First-principles data

PBE+D3(BJ) predicts that zincblende MoN has a mean density of states in a window of roughly ±0.2 eV centred on EF of 1.033 states/eV per atom, an average electron speed at the Fermi level of 3.883 10⁵ m/s and an energy relative to the P63mc phase of 436.4 meV per atom. GGA-PBEsol gives a sheet of NbMoS3Se a ⟨dNN⟩ of 2.431 angstrom, an out-of-plane distance between the outermost atoms of 3.258 angstrom, a length of lattice vector a of 3.265 angstrom, a length of lattice vector b of 5.653 angstrom and an average of the 6 shortest interatomic distances from the Nb site of 2.482 angstrom. Measurements on GaAlO3 (alloy, R-3c) find a band gap of 6.45 eV (film, XPS energy-loss onset). HSE06@PBE gives monoclinic GaAlO3 in C2/m a calculated Eg of 5.30 eV. Measurements on AlN (P63mc) find a formation enthalpy of -1.65 eV/atom (298 K, Kubaschewski thermochemical tables). GGA-PBE gives cubic AlN in F-43m a heat of formation of -1.37 eV per atom. GGA-PBEsol predicts that Ba2AsVO6 in Pm (on the lattice of Ba2SbVO6) (remark: doubtful: the k-mesh, or the interpolation on it, may be too coarse) has a maximum local spin moment of 0.396 Bohr magnetons. MACE-MPA-0+D3(BJ) (machine-learned potential) gives cubic ordered Sc0.25In0.75N in Pm-3m (-4.5% biaxial strain in the (001) plane) (remark: without LO-TO splitting) a highest-frequency Γ mode without LO–TO splitting of 572 cm⁻¹. GGA-PBE predicts that Lu2CoZrO6 in Fm-3m (on the lattice of La2CoZrO6) has a ⟨dNN⟩ of 2.170 angstrom and an average of the 12 shortest interatomic distances from the Lu site of 2.860 angstrom. PBE+U predicts that Ba2CrSi2O8 in P4bm has a maximum local spin moment of 2.236 Bohr magnetons. revPBE gives orthorhombic KCO2 in Pbam (+4.5% shear strain between [010] and [001]) (remark: doubtful) a hole effective mass (harmonic mean over directions) of 3.275 m0. GGA-PBE gives monoclinic Hf3Zr3CN5 in Cm (+1% uniaxial strain along [100]) a largest N–ligand distance in the first coordination shell of 2.362 angstrom and an average strain perpendicular to the loading direction of -0.244 %. PET-OMAD-S (machine-learned potential) gives monoclinic ordered InAs0.25P0.75 in Cc a heat of formation of -0.20 eV per atom. RPBE gives orthorhombic NiCu in Pmma (remark: doubtful) a mean density of states in a window of roughly ±0.4 eV centred on EF of 1.200 states/eV per atom. rev-vdW-DF2 predicts that orthorhombic H2TeO4 in P212121 has a me* of 0.58 m0. rev-vdW-DF2 predicts that orthorhombic ordered In0.75Ga0.25Se in Cmmm (+3% uniaxial strain along [001]) has a mean density of states in a window of roughly ±0.2 eV centred on EF of 0.381 states/eV per atom. GGA-PBE predicts that HfMn6Sn6 in P6/mmm (spins alternating (0001) planes) has a V/N of 17.5 Å^3/atom. rVV10 predicts that monoclinic Sr2SiN2Cl2 in C2/m has a hole effective mass (harmonic mean over directions) of 1.971 m0.